Computed values

Within MACE-MPA-0 (machine-learned potential), tetragonal O4Pb3Sn [I4mm] is found to have a formation enthalpy of -1.31 eV/atom. Within HSE06, tetragonal CdLiPTe4 [I-4] (-1.6% [110] uniaxial strain) is found to have a calculated band gap of 1.44 eV. hexagonal Cu2Ga2ScZr [P-6m2] was studied in PBEsol, where its density of electronic states g(E) within roughly 0.2 eV on either side of the Fermi level equals 0.693 states/eV per atom, its modulus of rigidity (Hill average) equals 63.19 GPa, its VRH Young's modulus equals 160.0 GPa, its elastic tensor component C11 equals 221.5 GPa, its elastic tensor component C12 equals 77.48 GPa and its elastic tensor component C13 equals 80.76 GPa. tetragonal OPdTi2Zr [I4/mcm] was studied in PBEsol (remark: without LO-TO splitting), where its maximum zone-center phonon frequency (no LO-TO splitting) equals 572 cm⁻¹. Within HSE06, orthorhombic Cd4S3Se [Amm2] (remark: doubtful: it includes the strain energy of another functional's geometry) is found to have a ΔH_mix relative to CdS (P42/mnm) and CdSe (P42/mnm) of 4.930 meV atom⁻¹. KRbMg2Sb2 [P4mm] was studied in PBEsol (remark: doubtful), where its total (electronic + ionic) dielectric constant equals 12.5. Mg3RhAl3Si2 [P-62m] was studied in PBEsol, where its bulk modulus equals 90 GPa. rhombohedral GePb3S3Se [R3m] was studied in optB88-vdW, where its formation enthalpy equals -0.60 eV/atom. Within PBEsol, anticotunnite dilithium oxide (remark: without LO-TO splitting) is found to have a maximum zone-center phonon frequency (no LO-TO splitting) of 670 cm⁻¹. Measurements on Li2O (antifluorite, Fm-3m) find a highest zone-centre phonon of 520 cm⁻¹ (powder, Raman spectroscopy). orthorhombic MoW3 [Immm] ((010) in-plane biaxial strain of +2%) was studied in r2SCAN, where its density of electronic states g(E) within roughly 0.2 eV on either side of the Fermi level equals 0.440 states/eV per atom, its ⟨vF⟩ equals 7.470 10⁵ m/s, its E_strain equals 20.32 meV atom⁻¹ and its mean biaxial stress (tension positive) equals 9.842 GPa. rhombohedral Au3InSc4 [R-3m] was studied in PET-OMat-S (machine-learned potential), where its volume equals 20.5 Å³ per atom. Within WC, tetragonal AgCaSi2Zn [I-4m2] is found to have a density of electronic states g(E) within roughly 0.2 eV on either side of the Fermi level of 0.206 states/eV per atom. Within PBEsol+U, trigonal Br6Cs2Pu [P-3m1] is found to have a maximum local spin moment of 4.236 μB. rhombohedral F6FeV [R-3] (+2% biaxial (0001) strain at constant perpendicular cell length) was studied in HSE06 (remark: doubtful: the cell's symmetry or starting geometry may have kept it from a lower structure), where its calculated band gap equals 2.23 eV. Within PBEsol, orthorhombic Hg2SeTe [Pmc21] is found to have a formation enthalpy of -0.16 eV/atom. Within rVV10, AlGa3TeSe2S [Pm] is found to have a hole eff. mass (directional harmonic avg.) of 0.227 mₑ, a modulus of rigidity (Hill average) of 15.81 GPa, a VRH Young's modulus of 40.04 GPa, a Γ-point frequency of the computational cell's topmost phonon branch of 401.1 cm⁻¹, a ΔH_mix relative to Ga4TeSe2S (Pm) and Al4TeSe2S (Pm) of 0.802 meV atom⁻¹ and a Poisson's ratio (Voigt–Reuss–Hill average) of 0.266.